DFT results

* Al5N3As2 (space group R3m): r²SCAN volume 15 Å3/atom
* Ca2Co2Cu (space group Immm, orthorhombic): SevenNet-l3i5 (machine-learned potential) (remark: doubtful: it relaxed to a cell whose proportions differ from the given one's by over 8%) volume 19 Å3/atom
* HgPb3Te4 (space group P4/mmm, tetragonal), at 6 GPa: SCAN volume 29 Å3/atom
* GeP2Zn (space group Fdd2, orthorhombic): SevenNet-l3i5 (machine-learned potential) volume 21 Å3/atom [expt.: GeP2Zn (I-42d): volume = 20.05 Å³/atom (diffraction)]
* Ba2CuFeO3S (space group P4/nmm, tetragonal): r²SCAN volume 17 Å3/atom
* AgSbTl2 (space group Amm2, orthorhombic), at 0.5 GPa: GGA-PBEsol volume 27 Å3/atom
* AlGeMn (space group Pmmn, orthorhombic), spins 90° spiral: DFT-LDA (remark: doubtful) volume 14 Å3/atom [expt.: AlGeMn (P4/nmm): volume = 15.15 Å³/atom (diffraction)]
* wurtzite-stannite Cu2CdGeS4 (space group Pmn21): GGA-PBEsol volume 19 Å3/atom [expt.: volume = 19.85 Å³/atom (diffraction)]